Computed values

Calculations on a sheet of SnPS$_3$ (R-3) (1 ML) with rev-vdW-DF2 yield an enthalpy of formation of -0.4 eV/atom.
Calculations on Ta2Si3C5 (I-4m2) with r²SCAN (remark: doubtful: it includes the strain energy of another functional's geometry) yield an enthalpy of formation of 0.0 eV/atom.
Calculations on GaAlO3 (Cm) with SevenNet-l3i5 (machine-learned potential) yield an enthalpy of formation of -2.4 eV/atom.
Calculations on cadmium indium selenide (I-42m) with PET-MAD-S 1.6 (machine-learned potential) yield an enthalpy of formation of -0.7 eV/atom.
With MACE-MPA-0 (machine-learned potential), we obtain for Zn$_2$CdMgO$_4$ (Cm) an enthalpy of formation of -1.7 eV/atom.
Calculations on Co$_9$Ta$_2$Ti (Cmmm) with AM05 yield an enthalpy of formation of -0.3 eV/atom.
Calculations on Sn$_2$SiHfO$_8$ (Pmmm) with revTPSS (remark: doubtful: it includes the strain energy of another functional's geometry) yield an enthalpy of formation of -2.3 eV/atom.
Calculations on InNi$_4$Sb (P-6m2) with GGA-PBE (remark: doubtful: it includes the strain energy of another functional's geometry) yield an enthalpy of formation of -0.1 eV/atom.
With MACE-MPA-0 (machine-learned potential), we obtain for zinc tin antimonide (R3m) an enthalpy of formation of 0.0 eV/atom.
Calculations on Co$_5$Fe (Cm) with SevenNet-0 (machine-learned potential) yield an enthalpy of formation of 0.0 eV/atom.
Calculations on Bi4O4TeSe (Cmmm) with MACE-MPA-0 (machine-learned potential) yield an enthalpy of formation of -1.1 eV/atom.
Calculations on NiFe$_3$B$_4$ (Pmn2$_1$) with GGA-PBEsol yield an enthalpy of formation of -0.4 eV/atom.
Calculations on InSbTe$_3$ (R3m) with rev-vdW-DF2 (remark: doubtful: it includes the strain energy of another functional's geometry) yield an enthalpy of formation of -0.2 eV/atom.
With MACE-MPA-0 (machine-learned potential), we obtain for Ga$_3$InAl$_4$N$_8$ (P-4) an enthalpy of formation of -0.9 eV/atom.
With PET-OMat-S (machine-learned potential), we obtain for a 2D sheet of indium aluminum gallium selenide In2AlGaSe4 an enthalpy of formation of -0.5 eV/atom.
With SevenNet-l3i5 (machine-learned potential), we obtain for PtNi$_3$Y$_4$Sb$_4$ (P-43m) an enthalpy of formation of -1.0 eV/atom.
With GGA-PBEsol, we obtain for ilmenite-type lithium tantalate (remark: doubtful: it includes the strain energy of another functional's geometry) an enthalpy of formation of -2.7 eV/atom. When LiTaO3 (rhombohedral, R3c) is measured, the formation enthalpy is -1416 kJ/mol (powder, 298 K, oxide melt solution calorimetry with thermochemical cycle).
With PBE+D3(BJ), we obtain for a sheet of SnTiZr$_2$N$_4$Cl$_4$ (Fmm2) (1 ML) an enthalpy of formation of -1.3 eV/atom.
With GGA-PBEsol, we obtain for MnP-type palladium monogermanide (Pnma) an enthalpy of formation of -0.5 eV/atom.
With LDA, we obtain for chalcopyrite copper gallium diselenide (remark: doubtful: it includes the strain energy of another functional's geometry) an enthalpy of formation of -0.4 eV/atom. Experiment gives CuGaSe2 (I-42d) a formation enthalpy of -316.6 kJ/mol, or -0.8203 eV/atom.
With GGA-PBEsol, we obtain for a sheet of Hf3SnSe8 (P-3m1) (1 layer) (remark: doubtful: it includes the strain energy of another functional's geometry) an enthalpy of formation of -1.0 eV/atom.
With LDA, we obtain for SrBiO2Cl (Cmcm) an enthalpy of formation of -2.3 eV/atom.
With PW91, we obtain for ordered Si$_{0.5}$Ge$_{0.5}$ (Cm) an enthalpy of formation of 0.0 eV/atom.
With GGA-PBE, we obtain for monoclinic zirconia (remark: doubtful: it includes the strain energy of another functional's geometry) an enthalpy of formation of -3.5 eV/atom. When it is measured, the formation enthalpy is -3.802 eV per atom (at 298.15 K).